Simulation summary

Within r²SCAN, In3AlGa2P3Sb3 in P31m is found to have a density ρ of 4.909 g/cm³, an average nearest-neighbor distance of 2.490 Å, a cell parameter a of 7.357 Å, a c lattice constant of 6.993 Å and a mean distance d_avg of the 4 nearest atoms from the P site of 2.536 Å.
Within rev-vdW-DF2, LiH3O2 in C2/m (-1.5% biaxial strain in the (001) plane) is found to have an average volume per atom of 7 Å³/atom. Experimentally, unstrained LiH3O2 (C2/m) has a volume of 7.59 Å³/atom (diffraction).
ZnCd3S4 in I-42m was studied in mBJ, where its calculated minimum direct band gap equals 2.754 eV.
Within GGA-PBEsol, K2SrCd2Te4 in C2/m (-1.6% biaxial strain in the (010) plane) (remark: doubtful) is found to have a harmonic mean of the directional hole effective masses of 0.670 mₑ.
Within N12, Al5P2AsSb2 in R3m (R3m order with 21% unlike pairs) (remark: doubtful: it includes the strain energy of another functional's geometry) is found to have an E − E(R3m order, 29% unlike pairs) of -0.261 meV atom⁻¹.
Within r²SCAN, WTiCrC3 in P-6m2 (P-6m2 order with 0% unlike pairs) is found to have a total magnetic moment per atom of 0.0 Bohr magnetons per atom.
Within SevenNet-l3i5 (machine-learned potential), WIr4 in I4/m is found to have a formation enthalpy of -0.2 eV per atom.
Within OFR2, Mg2Hg2ZnTe5 in I-4m2 (+2% biaxial strain in the (001) plane) is found to have a CBM effective mass of 0.09 mₑ.
Within GLLB-SC, C4H5N3Te in P-1 is found to have a harmonic mean of the directional hole effective masses of 2.574 mₑ.
Sc3CoPt2 in P4/mmm (at 12 GPa) was studied in DFT-LDA, where its calculated electronic band gap equals 0.0 eV.
Within HSE, NbAu4 in I4/m is found to have a density of states within about 0.2 eV of the Fermi energy of 0.609 states/eV per atom.
SrAgTeF in P4/nmm was studied in r²SCANh, where its calculated minimum direct band gap equals 2.537 eV.
LiZrPdTl in P-43m was studied in MACE-MPA-0 (machine-learned potential), where its Hill shear modulus equals 30.09 GPa, its aggregate Young's modulus Y (VRH) equals 80.04 GPa, its c11 equals 96.06 GPa, its c12 equals 69.70 GPa, its c44 equals 51.76 GPa and its polycrystalline Poisson's ratio ν (Hill average) equals 0.330.
C10H34N4Rb2O22P4 in P-1 was studied in rVV10, where its formation enthalpy equals -1.0 eV per atom.
Within DFT-LDA, Au2PbSb in P4/mmm (on the lattice of Au2SnSb) is found to have a density of states within about 0.2 eV of the Fermi energy of 0.432 states/eV per atom and a Fermi-surface average of v_F of 11.40 10⁵ m/s.
Within DFT-LDA, C20H8F2Mn2O8S2 in P-1 (remark: doubtful) is found to have a harmonic mean of the directional hole effective masses of 3.003 mₑ.
Ag2Cu3CoSn2 in Pm (at 4 GPa) was studied in r²SCAN, where its density of states within about 0.2 eV of the Fermi energy equals 0.468 states/eV per atom.
Within DFT-LDA, Ta2Ag9Ni in P4/mmm (remark: doubtful: a missing or small moment may come from starting with too little spin, or none) is found to have a highest spin moment of any atom of 0.001 μB.
MgCu2Zn3O6 in P31m was studied in BLYP, where its density of states within about 0.4 eV of the Fermi energy equals 0.633 states/eV per atom and its highest spin moment of any atom equals 0.000 μB.
Within PBEsol+SOC, GdSb2O4Cl in P4/mmm is found to have a harmonic mean of the directional hole effective masses of 0.749 mₑ, a highest spin moment of any atom of 6.728 μB and a largest single-atom μ_orb (magnitude) of 0.017 μB.
Within PBEsol+SOC, TiCoNi2Ge2 in P4mm (on the lattice of TiPdNi2Ge2) is found to have a total magnetic moment per atom of 0.4 Bohr magnetons per atom.
Cu3Au-type Pt3In (-1.6% uniaxial strain along [110]) was studied in OFR2, where its average volume per atom equals 16 Å³/atom. When unstrained Pt3In (Pm-3m) is measured, the volume is 15.86 Å³/atom (diffraction).
Within PET-OMat-S+D3(BJ) (machine-learned potential), LiNbRuGe in F-43m is found to have a lowest optical-branch frequency at the BZ center (negative for an imaginary mode) of 201.4 cm-1.
zinc monoxide in P3m1 (+2.4% uniaxial strain along [11-20], other dimensions held) was studied in GGA-PBEsol, where its calculated electronic band gap equals 0.6 eV. When unstrained ZnO (P63mc) is measured, the band gap is 3.37 eV (powder, 10 K, photoluminescence).